Within r²SCAN, a (0001)-oriented surface of Cu3Sn3S8 (R-3m, no. 166) is found to have a r²SCAN adsorption energy of H of -0.29 eV, a r²SCAN adsorption energy of Cl of -0.13 eV and a r²SCAN adsorption energy difference ΔE_H* − ΔE_Cl* of -0.16 eV.
RbNa2Ag3P2 (R-3m) was studied in DD-RSH-CAM with spin-orbit coupling, where its calculated DD-RSH-CAM E_g(min. direct) − E_g(fundamental) equals 0.07 eV.
Within r²SCAN, trimanganese tellurate (R-3, no. 148) is found to have a ΔE_f of -1.7 eV per atom.
A neutral copper-site vacancy (VCu) in Ag2CuPTe4 (I-4, no. 82) (Cu-rich growth conditions) was studied in r²SCAN+rVV10, where its energy of formation equals 0.1 eV.
Within HSE, nickel phosphorus triselenide (C2/m, no. 12) is found to have a calculated band gap of 2.4 eV. As measured, it has an optical gap of 1.2 eV.
Within r²SCAN+rVV10, Cu2ZnGeTeSe3 (Cm, no. 8) is found to have a ΔE_f of -0.4 eV per atom.
antifluorite dimagnesium germanide (Fm-3m, no. 225) (start: r²SCAN) was studied in G0W0 from r²SCAN, where its lowest direct QP gap from one-shot GW starting from r2SCAN equals 1.93 eV and its energy difference between the lowest direct and fundamental quasiparticle gaps (G₀W₀, r²SCAN starting point) equals 1.18 eV. In experiments on it, the smallest direct gap is 1.64 eV (antifluorite, E0 transition at k = 0, tentative assignment, electroreflectance).
Ti5In2C3 (R-3m, no. 166) was studied in r²SCAN, where its rigidity modulus equals 116 GPa and its elastic modulus (E) equals 277 GPa.
CuSbTe (C2/m) was studied in r²SCAN+rVV10, where its density ρ equals 6.21 g/cm³, its energy relative to the most stable decomposition products equals 100 meV per atom, its atomization energy per atom equals 3.12 eV per atom and its N(E_F) equals 0.09 per eV per atom.
Within r²SCAN, Fe4Co (I4/m, no. 87) is found to have a rigidity modulus of 86 GPa and an elastic modulus (E) of 223 GPa.
ordered Mg0.8Zn0.2Se (R3m, no. 160) was studied in DD-r²SCANH with spin-orbit coupling, where its calculated band gap equals 3.7 eV.
Ru on Bi's site in Bi7Ta3O18 (C2/m) was studied in the study of a defect in HSE06 (with r²SCAN's lattice and size correction), where its E_C − E_D (HSE06) equals 1.95 eV, its HSE06 defect acceptor level above the VBM equals 2.55 eV and its HSE06 energy separation between the deepest defect level and the nearest band edge equals 1.64 eV.
tricalcium tellurate (P21/c, no. 14) was studied in a hybrid's calculation of manganese's light (HSE06 ΔSCF on r²SCAN+U's structure, scaled to measurement), where its photon energy of Mn(II) emission equals 2.184 eV.
A (210)-oriented surface of BaAuGa (P213, no. 198) was studied in r²SCAN, where its surface formation energy equals 0.8 J/m2.
Within r²SCAN, YHfZr2N4 (R3m) is found to have a ΔE_f of -1.9 eV per atom.
KGaSi2O6 (I41/a) was studied in r²SCAN+rVV10, where its ΔE_f equals -2.7 eV per atom.
Within r²SCAN, a (100)-oriented surface of LaNiGa (P21/c, no. 14) (without spin polarization) is found to have a vacuum work function of 2.9 eV.
CaAl(HPO4)(PO4)·2H2O (P21, no. 4) was studied in r²SCAN+rVV10, where its average volume per atom equals 11 Å³/atom.
SrCa2Sc6O12 (P-3, no. 147) was studied in HSE, where its calculated band gap equals 4.6 eV.
barium yttrium oxide (Pnma, no. 62) was studied in r²SCAN, where its average volume per atom equals 16 Å³/atom.
Within the study of a defect (r²SCAN, against HSE06's band edges), a calcium dopant on an yttrium site (CaY) in YBiO3 (R3c, no. 161) is found to have an E_form (mid-gap Fermi level, growth conditions favoring the defect) of -0.34 eV.
CaRu2GeN (Cmcm, no. 63) was studied in r²SCAN, where its ΔE_f equals -0.5 eV per atom.
Within DD-r²SCANH with spin-orbit coupling, BaPb(BO3)2 (R-3, no. 148) is found to have a calculated band gap of 4.9 eV.
A dilute solid solution of iridium in Nb5N6 (P63/mcm, no. 193) was studied in r²SCAN, where its Ir solution enthalpy equals 2.67 eV, its solution enthalpy ΔH_sol of Ir at the solid solubility limit equals 2.94 eV and its volume change per Ir solute atom equals -0.6 Å³.